crystal; symmetry; case; theory; result; measured
orthorhombic magnesium germanium nitride; Pna2_1, #33; uniaxial [010] strain of +3%, laterally clamped; DFT (PBE); hole effective mass (harmonic mean over directions) 0.545 mₑ; -
AuCuSn2; Pnnm, #58; under uniaxial strain of -2% in the [010] direction; DFT (PBE); "density of states N(E) averaged over approximately EF ± 0.2 eV 0.327 states/eV per atom; strain energy Es 1.387 meV per atom; axial stress under uniaxial loading (tensile positive) -1.253 GPa"; -
3C-aluminum nitride; -; uniaxial [111] strain of +1.5%, laterally clamped; PBE+D4; "strain energy Es 3.160 meV per atom; axial stress under uniaxial loading (tensile positive) 6.594 GPa"; -
NaCl-type tin monophosphide; -; -; DFT (PBEsol); "density of states N(E) averaged over approximately EF ± 0.2 eV 0.316 states/eV per atom; Fermi velocity averaged over the Fermi surface 14.05 10⁵ m/s"; -
ZnSiO3; Ibam; -; DFT (PBEsol); volume 14 A^3/atom; ZnSiO3 (C2/c): volume 11.05 Å³/atom (diffraction)
Sn2S3Te; R-3m; -; DFT (PBEsol); volume 26 A^3/atom; -
Li2Be2CTe; P4mm; -; r2SCAN+D3(BJ); density of states N(E) averaged over approximately EF ± 0.2 eV 0.163 states/eV per atom; -
Pt4S3Se5; P3m1; P3m1 order with 25% unlike pairs; r2SCAN+D3(BJ); "lattice constant a 3.660 angstrom; cell length c 20.77 angstrom; density 8.761 g cm⁻³; average distance from each atom to its closest neighbor 2.464 angstrom"; -